DFT results

optB86b-vdW run on trigonal Se2TaTe2Zr in #164, at 1 GPa finished: calculated bandgap energy = 0.00 eV
r2SCAN+D3(BJ) run on C2H5N3O3 in Cc, at 3 GPa finished: cell volume per atom = 7.3 Å3/atom; vs measured: C2H5N3O3 (Cc) at ambient pressure: volume = 8.42 Å³/atom (77 K, diffraction)
LDA run on triclinic C9H3BCl4F2N2 in #2, at 1.5 GPa finished: calculated Eg (direct) = 1.452 eV
PET-OMat-S (machine-learned potential) run on La4CuIn3 in P4/mmm finished: formation enthalpy = -0.42 eV atom⁻¹
PBEsol run on YBiO2Se in Cmcm, +2.4% biaxial strain in the (100) plane finished: orientationally averaged effective hole mass (harmonic average) = 0.575 m0, E(ε) − E(0) = 9.839 meV atom⁻¹, mean in-plane normal stress in the tension-positive convention = 3.587 GPa
r2SCAN+D3(BJ) run on Ni2In-type calcium dihydride in #194, started as Cmcm finished: cell volume per atom = 10.9 Å3/atom; vs measured: CaH2 (Pnma): volume = 12.23 Å³/atom (293 K, diffraction)
r²SCAN run on cubic Ba2CoO6Ru in #225 finished: net spin moment = 0.69 μB/atom
r2SCAN-L run on orthorhombic B4Nb3 in #71 finished: cell volume per atom = 10.5 Å3/atom; vs measured: volume = 10.97 Å³/atom (diffraction)